With DFT (r2SCAN), we obtain for the (101) surface of Sn8Pd40Sc7Si in I4/mmm a surface energy γ of 1.39 J m⁻².

Calculations on the (231) surface of Pt4Re in I4/m with DFT (r2SCAN) yield a surface energy γ of 2.28 J m⁻².

As measured, TaC (phase not stated) has a mean surface energy of 1.29 J/m² (1373 K). With DFT (PBEsol), we obtain for rock-salt tantalum carbide (face: (1 1 1)) an average surface energy of the equilibrium crystal shape of 1.84 J m⁻², a fraction of the Wulff shape covered by the predominant {hkl} family of 100 %, an ECS flatness of 1, an elongation of the equilibrium crystal shape of 1, a sphericity of the equilibrium crystal shape of 0.81 and an E_form (5 nm NP) of -0.489 eV/atom.

With hybrid DFT (HSE06), we obtain for lead(IV) sulfide in I4/mcm a calculated minimum direct band gap of 1.41 eV, a density ρ of 6.33 g/cm3 and an E_compound − E_competing phases of 60 meV per atom.

Calculations on Zn4Co7Si in Immm with DFT (r2SCAN) yield a maximum local magnetic moment of 2.23 Bohr magnetons, a Js of 0.00 T, an absolute DOS spin polarization at EF of 0.00 % and an energy by which FM order is favored over the best competing order of -21 meV per magnetic atom.

Calculations on Re2Au7Al2Si2 in I4/mmm with DFT (r2SCAN) yield an E_f of -0.26 eV/atom.

Calculations on SrBaSF2 in Amm2 with an estimate of Ce³⁺'s light (r²SCAN+U ΔSCF and a learned potential's force constants) yield an estimated Ce³⁺ Stokes shift of 0.28 eV and an estimated FWHM of each of the two Ce³⁺ emission bands at room temperature of 210 meV.

Calculations on Sc4Au3AgO8 in R-3m with DFT (r2SCAN) yield a magnetic moment of 0.00 μ_B/atom.

With HSE06+D3, we obtain for ZnHgSeS in R3m a magnetic moment of 0.00 μ_B/atom.

With r²SCAN+rVV10, we obtain for BiScNa in I4/mmm a magnetic moment of 0.30 μ_B/atom.

With DFT (r2SCAN), we obtain for Ni5Fe14Ge10 in Amm2 a calculated E_gap of 0.00 eV.

Calculations on CdMgBa3As2Se2 in R3m with r²SCAN+rVV10 yield a magnetic moment of 0.00 μ_B/atom.

Calculations on a V(Pt)^× center in AlPt5Th in P4/mmm with DFT (r2SCAN) yield a change in net magnetic moment per vacancy of 0.00 Bohr magnetons.

Calculations on Zn2Ga2S5 in P1 with DFT (r2SCAN) yield a bulk elastic modulus of 52 GPa.

Calculations on LaC9 in C2/m with r²SCAN+rVV10 yield a volume per atom of 11.0 A^3/atom.

Calculations on Ni2Cu3SbO6 in C2/m with r²SCAN+U yield a density ρ of 6.24 g/cm3 and an E_compound − E_competing phases of -32 meV per atom.

Calculations on Sr3Ge7Si5O27 in P1 with hybrid DFT (HSE06) yield a calculated minimum direct band gap of 5.67 eV, a calculated band-gap energy (incl. SOC) of 5.66 eV and an E_compound − E_competing phases of 19 meV per atom.

Calculations on AlSc2Cu3O6 in C2/m with hybrid DFT (HSE06) yield a calculated E_gap of 3.54 eV.

With DFT (r2SCAN), we obtain for Pd14MnLiS16 in P1 a density ρ of 6.11 g/cm3, an E_compound − E_competing phases of 31 meV per atom and a cohesive energy (E_coh) of 3.94 eV/atom.

With r²SCAN+rVV10, we obtain for LiPdH in P4/mmm a magnetic moment of 0.00 μ_B/atom.

With DFT (r2SCAN), we obtain for Ni2As in Cmc21 a bulk elastic modulus of 168 GPa.

Calculations on barium diselenide in Pa-3 with r²SCAN+rVV10 yield an E_f of -1.49 eV/atom.

Calculations on the (110) surface of thorium oxysulfide in P213 with r²SCAN+rVV10 yield a surface energy γ of 1.09 J m⁻².

Calculations on Bi2S in P-3m1 with r²SCAN+rVV10 yield a shear modulus of 18 GPa and a tensile modulus of 46 GPa.